Calculated properties

## C38-type MnAlGe
PBEsol results
mean atomic volume: 14.5 A^3/atom
observed: volume = 15.15 Å³/atom (diffraction)

## InAlP2 (P3m1), +2% uniaxial strain parallel to [1-100]
LDA results
electron band mass: 0.38 mₑ

## LaHgAl3 (I4mm)
AM05 results
mean atomic volume: 21.2 A^3/atom

## HfZr3O8 (I-42m), biaxial ε_∥ = +2.25%, (001) plane
PBEsol results
calculated bandgap: 3.64 eV

## Sc5AlN6 (R3)
PBE results
E_f: -1.69 eV/atom

## EuZnS2 (R-3m)
MACE-MPA-0 (machine-learned potential) results
B_0: 65 GPa

## Bi2InGaO6 (P-6m2)
r2SCAN results
electron band mass: 0.41 mₑ

## Mn2Fe2PtNi5 (P4mm), +1% uniaxial strain parallel to [001]
PBE results
mean atomic volume: 12.2 A^3/atom